DFT results

Formula  Space group  Method  Remark  Result  lab value
ordered Al0.75Ga0.25N  P-43m  PBEsol  -  density ρ 4.011 g/cc; average nearest-neighbor distance 1.902 angstrom; avg. distance from Ga to its 4 NNs 1.949 angstrom; avg. distance from Al to its 4 NNs 1.895 angstrom  -
cadmium cobalt tin oxide (CdCoSn2O6)  R3  PBEsol  -  density ρ 6.982 g/cc; average nearest-neighbor distance 2.062 angstrom; cell parameter a 5.398 angstrom; c 14.27 angstrom; avg. distance from Co to its 6 NNs 2.130 angstrom; avg. distance from Cd to its 6 NNs 2.326 angstrom  -
intermetallic Pd6InPb  P4/mmm  LDA  -  density ρ 12.72 g/cc; average nearest-neighbor distance 2.784 angstrom; avg. distance from In to its 12 NNs 2.796 angstrom; avg. distance from Pb to its 12 NNs 2.822 angstrom  -
ordered Ta0.5Nb0.5P  Pc  PBE  -  density ρ 8.748 g/cc; average nearest-neighbor distance 2.536 angstrom; cell parameter a 4.727 angstrom; unit cell dimension b 4.729 angstrom; c 6.174 angstrom; lattice angle β of the conventional cell 112.5 degrees  -
Ba2ZrTiO6  Fm-3m  PBEsol  -  density ρ 6.261 g/cc; average nearest-neighbor distance 2.170 angstrom; cell parameter a 8.147 angstrom; avg. distance from Ti to its 6 NNs 1.977 angstrom; avg. distance from Zr to its 6 NNs 2.096 angstrom  -
ordered Zn0.25Cd0.75S  P-43m  PBE  -  density ρ 4.500 g/cc; average nearest-neighbor distance 2.449 angstrom; cell parameter a 5.808 angstrom; avg. distance from Zn to its 4 NNs 2.382 angstrom; avg. distance from Cd to its 4 NNs 2.562 angstrom  -
Zr2HfSSe5  Cm  PBE+D3(BJ)  -  density ρ 6.072 g/cc; average nearest-neighbor distance 2.630 angstrom; cell parameter a 13.64 angstrom; unit cell dimension b 3.716 angstrom; c 8.801 angstrom; lattice angle β of the conventional cell 105.0 degrees  -
zinc oxide (ZnO)  Pm-3n  PBE  -  density ρ 4.462 g/cc; average nearest-neighbor distance 2.003 angstrom; cell parameter a 5.664 angstrom; avg. distance from Zn to its 4 NNs 2.003 angstrom  ZnO (hexagonal (6mm), P63mc): density = 5.68 g/cm³ (single crystal)
rubidium silver iodide (RbAg2I3)  Cmcm  PBEsol  -  density ρ 5.079 g/cc; average nearest-neighbor distance 2.965 angstrom; cell parameter a 11.03 angstrom; unit cell dimension b 14.07 angstrom; c 5.744 angstrom; avg. distance from Rb to its 8 NNs 3.801 angstrom  -
Cu3Au-type Au3Pd  -  r²SCAN  -  density ρ 17.20 g/cc; average nearest-neighbor distance 2.877 angstrom; cell parameter a 4.068 angstrom; avg. distance from Au to its 12 NNs 2.877 angstrom; avg. distance from Pd to its 12 NNs 2.877 angstrom  -
InBGaAl2P5  R3m  PBEsol  -  density ρ 3.437 g/cc; average nearest-neighbor distance 2.267 angstrom; cell parameter a 3.787 angstrom; c 47.18 angstrom; avg. distance from In to its 4 NNs 2.465 angstrom; avg. distance from B to its 4 NNs 2.190 angstrom  -
In2Al4PAs5  Pm  r²SCAN  -  density ρ 4.260 g/cc; average nearest-neighbor distance 2.460 angstrom; cell parameter a 7.081 angstrom; unit cell dimension b 4.091 angstrom; c 10.00 angstrom; lattice angle β of the conventional cell 90.13 degrees  -
weberite GaNiNa2F7  -  PBEsol  not the ground state  density ρ 3.780 g/cc; average nearest-neighbor distance 1.990 angstrom; cell parameter a 7.128 angstrom; unit cell dimension b 10.20 angstrom; c 7.432 angstrom; avg. distance from Ga to its 6 NNs 1.903 angstrom  a = 7.181, b = 10.243, c = 7.426 Å (powder, on the paper's own axes)
PtAuSnGe7  P1  PBEsol  -  density ρ 8.990 g/cc; average nearest-neighbor distance 2.615 angstrom; cell parameter a 5.927 angstrom; unit cell dimension b 6.010 angstrom; c 6.062 angstrom; avg. distance from Sn to its 4 NNs 2.790 angstrom  -
molybdenum oxide (MoO3)  Cmcm  PBEsol  -  density ρ 4.237 g/cc; cell parameter a 5.536 angstrom; unit cell dimension b 5.572 angstrom; avg. distance from Mo to its 6 NNs 1.942 angstrom  MoO3 (molybdite, Pnma): density = 4.72 g/cm³
Sc2GaAlS6  Cm  PBEsol  -  density ρ 3.271 g/cc; average nearest-neighbor distance 2.390 angstrom; cell parameter a 12.96 angstrom; unit cell dimension b 3.645 angstrom; c 8.496 angstrom; lattice angle β of the conventional cell 106.5 degrees  -
baddeleyite (ZrO2)  -  PBEsol  -  density ρ 5.856 g/cc; average nearest-neighbor distance 2.084 angstrom; cell parameter a 5.131 angstrom; unit cell dimension b 5.215 angstrom; c 5.297 angstrom; lattice angle β of the conventional cell 99.59 degrees  density = 5.65 g/cm³ (monoclinic), a = 5.145, b = 5.208 Å (monoclinic (baddeleyite), on the paper's own axes)
tantalum niobium molybdenum carbide (Ta4NbMo3C6)  Pm  PBEsol  -  density ρ 11.92 g/cc; average nearest-neighbor distance 2.143 angstrom; cell parameter a 5.348 angstrom; unit cell dimension b 3.091 angstrom; c 10.08 angstrom; lattice angle β of the conventional cell 100.3 degrees  -
hafnium nickel platinum germanide (Hf2NiPtGe2)  P-4m2  PBEsol  -  density ρ 11.86 g/cc; average nearest-neighbor distance 2.568 angstrom; cell parameter a 4.196 angstrom; c 18.04 angstrom; avg. distance from Hf to its 4 NNs 2.582 angstrom  -
NaAg2In3S6  C2/m  PBEsol  -  density ρ 5.471 g/cc; average nearest-neighbor distance 2.625 angstrom; cell parameter a 6.528 angstrom; unit cell dimension b 11.28 angstrom; c 6.728 angstrom; lattice angle β of the conventional cell 108.1 degrees  -
silver indium sulfide (AgInS2)  C2/m  PBEsol  -  density ρ 6.213 g/cc; average nearest-neighbor distance 2.658 angstrom; avg. distance from Ag to its 6 NNs 2.709 angstrom  AgInS2 (chalcopyrite, I-42d): density = 5 g/cm³ (X-ray)
Ge3Sn3N8  P-6  PBE  -  density ρ 5.531 g/cc; average nearest-neighbor distance 1.915 angstrom; cell parameter a 8.515 angstrom; c 3.280 angstrom; avg. distance from Sn to its 4 NNs 2.044 angstrom  -
intermetallic WIr2  Fd-3m  PBEsol  -  density ρ 20.65 g/cc; average nearest-neighbor distance 2.674 angstrom; cell parameter a 7.151 angstrom; avg. distance from Ir to its 6 NNs 2.528 angstrom  -
Hf7TiC5  Cm  r²SCAN  -  density ρ 11.70 g/cc; average nearest-neighbor distance 2.220 angstrom; cell parameter a 11.13 angstrom; unit cell dimension b 6.521 angstrom; c 6.523 angstrom; lattice angle β of the conventional cell 125.5 degrees  -
SrCaCu3O5  Imm2  PBEsol  -  density ρ 5.657 g/cc; average nearest-neighbor distance 2.041 angstrom; cell parameter a 3.272 angstrom; unit cell dimension b 3.884 angstrom; c 18.40 angstrom; avg. distance from Sr to its 8 NNs 2.580 angstrom  -
ordered Ca2TiSi0.5Ge0.5O6  I4/mmm  PBEsol  -  density ρ 4.297 g/cc; average nearest-neighbor distance 1.986 angstrom; cell parameter a 5.341 angstrom; c 14.87 angstrom; avg. distance from Si to its 6 NNs 1.804 angstrom; avg. distance from Ge to its 6 NNs 1.898 angstrom  -
Rb2CdICl3  Immm  PBEsol  -  density ρ 3.473 g/cc; average nearest-neighbor distance 2.797 angstrom; cell parameter a 5.288 angstrom; unit cell dimension b 5.748 angstrom; c 16.26 angstrom; average distance between each Cl atom and its closest neighbour 2.602 angstrom  -
rosiaite (PbSb2O6)  -  PBE  doubtful  density ρ 6.614 g/cc  -
ordered Ba0.25Sr0.75FCl  I4mm  PBE  -  density ρ 3.993 g/cc; average nearest-neighbor distance 2.738 angstrom; cell parameter a 6.003 angstrom; c 14.26 angstrom; avg. distance from Ba to its 4 NNs 2.672 angstrom; avg. distance from Sr to its 4 NNs 2.523 angstrom  -
ordered Al2As0.75P0.25Bi  R3m  PBE  -  density ρ 4.903 g/cc; average nearest-neighbor distance 2.536 angstrom; cell parameter a 8.538 angstrom; c 21.05 angstrom; avg. distance from As to its 4 NNs 2.556 angstrom; avg. distance from P to its 4 NNs 2.491 angstrom  -
In3AsP2  Cc  r²SCAN  -  density ρ 5.002 g/cc; average nearest-neighbor distance 2.571 angstrom; cell parameter a 7.315 angstrom; unit cell dimension b 12.67 angstrom; c 7.313 angstrom; lattice angle β of the conventional cell 109.5 degrees  -
ordered AlP0.25Sb0.5As0.25  I-4  PBEsol  -  density ρ 3.772 g/cc; average nearest-neighbor distance 2.468 angstrom; cell parameter a 5.874 angstrom; c 11.67 angstrom; avg. distance from As to its 4 NNs 2.471 angstrom; avg. distance from Sb to its 4 NNs 2.654 angstrom  -